First-principles data

RPBE run on YInAlN3 (Imm2) finished: theoretical smallest direct gap = 1.450 eV
PET-OMat-S (machine-learned potential) run on trigonal CdHg4S5 (P3m1) finished: bulk modulus = 51 GPa
PBE+D4 run on tetragonal CuS (P42/mmc) finished: volume = 18 Å³ per atom [observed: CuS (P63/mmc): volume = 16.97 Å³/atom (diffraction)]
HSEsol run on tetragonal Al5As4Sb (I-4m2) finished: theoretical smallest direct gap = 1.837 eV
HSE06@PBE run on BaSrZr2O6 (Fm-3m) finished: theoretical smallest direct gap = 5.148 eV
HSE06 run on Ca2SnGeF8 (P4mm), at 4 GPa finished: theoretical band gap = 4.5 eV
PBEsol run on Sr2Pd4As2SbP (P4mm), +0.8% biaxial strain in the (100) plane finished: volume = 20 Å³ per atom
r2SCAN+rVV10 run on cubic TiIr4Al (F-43m), cell parameters taken from TiCo4Al finished: density of states within about 0.2 eV of the Fermi level = 0.533 states/eV per atom
PBEsol run on monoclinic MnCuB8 (C2/m), at 1.5 gigapascals finished: lattice constant a = 7.084 Å, lattice constant b = 2.979 Å, lattice constant c = 7.284 Å, density = 4.446 g/cm³, mean distance to the nearest neighbour = 1.765 Å, shortest distance from Cu to its first shell of neighbours = 2.030 Å
BLYP run on tetragonal Fe2Pd (I4/mmm) finished: net magnetic moment = 1.9 μB per atom
PBEsol run on tetragonal CaSnZr2O6 (P4/mmm) finished: volume = 14 Å³ per atom
PBEsol run on Co3TeO6 (R3) (remark: not the ground state) finished: lattice constant a = 5.120 Å, lattice constant c = 13.83 Å, density = 6.354 g/cm³, mean distance to the nearest neighbour = 1.984 Å [observed: a = 5.187, c = 13.802 Å (300 K, neutron powder diffraction)]